Pu2C3-type Y₂C₃, pressurized to 4 GPa
functional: PBEsol
electronic DOS in a window of about ±0.4 eV centered on the Fermi energy: 0.355 states/eV per atom

SnNi₃Y₂Ge₄ (P4̄m2, No. 115)
functional: HSE06
theoretical band gap: 0.00 eV

PbAg₂CaSSe₃ (P1, No. 1)
functional: PBEsol
average volume per atom: 24.4 Å³/atom

MnHfSb (P4/nmm, No. 129)
functional: PBEsol
E_form: -0.34 eV atom⁻¹

Cu₃V (P6₃/mmc, No. 194)
functional: PBEsol
remark: not the ground state
E_form: 0.20 eV atom⁻¹

NiCoNb₂Si₄ (Pm, No. 6)
functional: r2SCAN
E_form: -0.45 eV atom⁻¹

C₁₄H₁₆Cu₂N₈S₄ (P1̄, No. 2), pressurized to 0.5 GPa
functional: r2SCAN+D3(BJ)
average volume per atom: 10.4 Å³/atom
observed: C14H16Cu2N8S4 (P-1) at ambient pressure: volume 11.05 Å³/atom (100 K, diffraction)

Cu₂Ni₅Ti (I4/mmm, No. 139), under biaxial strain of -0.8% in the (001) plane
functional: r2SCAN+rVV10
strain energy per atom: 0.857 meV/atom
mean in-plane stress (negative in compression): -1.537 GPa

AuRhTa (I4mm, No. 107), under biaxial strain of -2.4% in the (001) plane
functional: PBEsol
589 nm reflectivity: 45.84 %
refractive index n (λ = 589 nm): 4.658
imaginary part of the refractive index at 589 nm: 1.546
refractive index n (λ = 193 nm): 1.667
imaginary part of the refractive index at 193 nm: 2.384

Cd₄SnTe₅ (R3m, No. 160)
functional: r2SCAN
density: 5.386 g/cm^3
average nearest-neighbor distance ⟨d_NN⟩: 2.861 angstrom
length of lattice vector a: 4.639 angstrom
cell length c: 59.88 angstrom
mean bond length between the Sn site and its 4 nearest neighbours: 3.118 angstrom

PtCo₄Ti (F4̄3m, No. 216), under biaxial strain of -0.5% in the (111) plane
functional: PBEsol
electronic DOS in a window of about ±0.2 eV centered on the Fermi energy: 1.513 states/eV per atom
spin polarization around the Fermi energy: -70.06 %
maximum site-projected spin moment: 1.424 Bohr magnetons
magnetocrystalline anisotropy energy (positive for an easy axis): 0.036 meV/atom
K_u: 0.483 MJ/m³
orbital part of the moment on the most strongly magnetic element: 0.050 Bohr magnetons

Ni₂Ir₅Si₂Ge₂ (P3m1, No. 156)
functional: MACE-MPA-0 (machine-learned potential)
remark: without LO-TO splitting
top zone-centre optical mode: 355 cm⁻¹

D019 WCo3 (P63/mmc), -2.4% biaxial strain in the (0001) plane
functional: EAM (force field)
strain energy per atom: 19.41 meV/atom
mean in-plane stress (negative in compression): -11.37 GPa

In₃Zr₂Sc (Cmmm, No. 65)
functional: PET-MAD-S 1.6 (machine-learned potential)
E_form: -0.45 eV atom⁻¹

potarite (PdHg) (P4/mmm)
functional: PBEsol
remark: without LO-TO splitting
top zone-centre optical mode: 167 cm⁻¹

GaMnPd₂ (Fm3̄m, No. 225)
functional: WC
electronic DOS in a window of about ±0.2 eV centered on the Fermi energy: 0.486 states/eV per atom
mean carrier speed at the Fermi energy: 6.298 10⁵ m/s
spin polarization around the Fermi energy: -19.69 %
maximum site-projected spin moment: 3.646 Bohr magnetons

Nb₃C₂ (Cmcm, No. 63)
functional: SevenNet-l3i5 (machine-learned potential)
lowest zone-centre optic mode frequency (negative when imaginary): -191.5 cm⁻¹

BNH₅Br (Cmc2₁, No. 36)
functional: HSE06+BSE
ground-state direct-exciton binding energy: 1.616 eV
lowest dipole-allowed exciton energy: 5.009 eV
strong-absorption onset (α = 10 μm⁻¹): 5.378 eV
589 nm reflectivity: 8.382 %
refractive index n (λ = 589 nm): 1.815

CGeSi₃ (Imm2, No. 44)
functional: PET-OMat-S (machine-learned potential)
lowest zone-centre optic mode frequency (negative when imaginary): 88.77 cm⁻¹

AlCuS₂ (P4₂/m, No. 84)
functional: r2SCAN
bulk modulus: 14 GPa
observed: AlCuS2 (chalcopyrite, I-42d): bulk modulus 94 GPa

InNi₂PdSb (P3m1, No. 156)
functional: HSE06
bulk modulus: 133 GPa

PtCdLa₂O₆ (R3̄, No. 148), -1.2% uniaxial strain parallel to [11̄00]
functional: r2SCAN
strain energy per atom: 0.740 meV/atom
longitudinal stress in uniaxial tension (+) or compression (−): -1.312 GPa

Mo₂ZnMgO₈ (P2, No. 3)
functional: CHGNet 0.3.0 (machine-learned potential)
average volume per atom: 11.4 Å³/atom

Ag₂BaGeSi (I4mm, No. 107)
functional: LDA
remark: doubtful: it includes the strain energy of another functional's geometry
E_form: -0.35 eV atom⁻¹

Pt3AgCu4 (Pmm2), -1% uniaxial strain along [010]
functional: PET-MAD-S 1.6 (machine-learned potential)
average volume per atom: 13.8 Å³/atom

AuCd2SnBi (P3m1)
functional: r2SCAN
density: 9.378 g/cm^3
average nearest-neighbor distance ⟨d_NN⟩: 2.883 angstrom
length of lattice vector a: 4.485 angstrom
cell length c: 7.619 angstrom
mean first-shell distance at the Cd site: 2.950 angstrom

Ni₇Ir (Fm3̄m, No. 225)
functional: MACE-MPA-0 (machine-learned potential)
Voigt–Reuss–Hill shear modulus: 104.5 GPa
Young's modulus (Voigt–Reuss–Hill average): 272.6 GPa
stiffness matrix element C11: 321.2 GPa
stiffness matrix element C12: 188.0 GPa
stiffness matrix element C44: 141.3 GPa
isotropic Poisson ratio (VRH): 0.304

GaZnNb (P6₃/mmc, No. 194)
functional: PET-OMat-S (machine-learned potential)
lowest zone-centre optic mode frequency (negative when imaginary): 78.99 cm⁻¹

Au₂InSb₃ (Imm2, No. 44)
functional: r2SCAN
E_form: -0.03 eV atom⁻¹

Ag₅Sr (F4̄3m, No. 216)
functional: PET-OMat-S (machine-learned potential)
bulk modulus: 58 GPa

Ti2W10Al3Cu (Fmm2), +4.5% biaxial strain in the (001) plane, other dimensions held
functional: HISS
electronic DOS in a window of about ±0.4 eV centered on the Fermi energy: 0.576 states/eV per atom

Fe2AgGa3 (P4/mmm), no spin
functional: LDA
electronic DOS in a window of about ±0.4 eV centered on the Fermi energy: 0.951 states/eV per atom